HSE06 gives TaCo4Al5 (space group P4/mmm, no. 123) (+1% biaxial strain in the (001) plane) a volume per atom of 12.3 Å3/atom. r2SCAN+D3(BJ) predicts that WPtS2Se2 (space group Cm) has a volume per atom of 20.2 Å3/atom. N12 gives Pb2CaB2Se6 (space group C2/m, no. 12) a volume per atom of 26.8 Å3/atom. PBEsol predicts that Ca2Au3As4 (space group P4mm, no. 99) has a volume per atom of 20.7 Å3/atom. r2SCAN gives Ga2AlPAs2 (space group P3m1, no. 156) a volume per atom of 21.9 Å3/atom. r2SCAN+D3(BJ)-ATM predicts that CS14 (space group R-3m) has a volume per atom of 25.8 Å3/atom. Measurements on it find a volume of 25.30 Å³/atom (diffraction). r2SCAN+rVV10 gives Zr4N2O5 (space group I4cm, no. 108) (+1% biaxial strain in the (110) plane) a volume per atom of 12.0 Å3/atom. HSE06 predicts that Nb8Fe (space group Fmmm, no. 69) has a volume per atom of 17.0 Å3/atom.